Computed values

As measured, NiB (Cmcm) has a = 2.925, b = 7.396, c = 2.966 Å (diffraction, on the paper's own axes). As measured, NiB (CrB type, Cmcm) at ambient pressure has a density of 7.13 g/cm³. We ran DFT-PBEsol on NiB (Cmcm) (at 6 GPa) and found that its lattice constant a is 2.867 Å, its lattice constant b is 7.267 Å, its lattice constant c is 2.949 Å, its density is 7.512 g/cm³, its mean distance to the nearest neighbour is 1.923 Å and its shortest distance from Ni to its first shell of neighbours is 2.067 Å.